Calculated properties

PET-OMat-S (machine-learned potential) predicts that CdZrN2 (I41/amd) (remark: without LO-TO splitting) has a highest zone-center phonon of 497 cm⁻¹.
GGA-PBEsol predicts that Ru2CuNiAl4 (P4mm) (remark: without LO-TO splitting) has a highest zone-center phonon of 368 cm⁻¹.
GGA-PBEsol gives NaBa2O6I (Fm-3m) (remark: without LO-TO splitting) a highest zone-center phonon of 713 cm⁻¹. When it is measured, the highest zone-centre phonon is 717 cm⁻¹ (powder, Raman spectroscopy).
PET-OMat-S (machine-learned potential) gives Ta5W4 (I4/mmm) (remark: without LO-TO splitting) a highest zone-center phonon of 180 cm⁻¹.
EAM (force field) gives Co4Pd3Ni3 (P3m1) (remark: without LO-TO splitting) a highest zone-center phonon of 301 cm⁻¹.
PET-OMat-S (machine-learned potential) predicts that SnHg5S6 (P2/m) (remark: without LO-TO splitting) has a highest zone-center phonon of 264 cm⁻¹.
PET-OMAD-S (machine-learned potential) predicts that Ga6AlAsSb6 (Imm2) (remark: without LO-TO splitting) has a highest zone-center phonon of 319 cm⁻¹.
SevenNet-l3i5 (machine-learned potential) gives Y2ScAlO6 (R-3) (remark: without LO-TO splitting) a highest zone-center phonon of 688 cm⁻¹.
PET-OMat-S (machine-learned potential) gives BaCaFeN2 (C2/m) (remark: without LO-TO splitting) a highest zone-center phonon of 629 cm⁻¹.
SevenNet-l3i5 (machine-learned potential) predicts that Hf3Co2Ni2Si5 (Pmm2) (remark: without LO-TO splitting) has a highest zone-center phonon of 366 cm⁻¹.
PET-OMat-S (machine-learned potential) gives Au3PdSn3 (R-3) (remark: without LO-TO splitting) a highest zone-center phonon of 150 cm⁻¹.
vdW-DF-C09 gives LiNbIrAl (F-43m) (remark: without LO-TO splitting) a highest zone-center phonon of 463 cm⁻¹.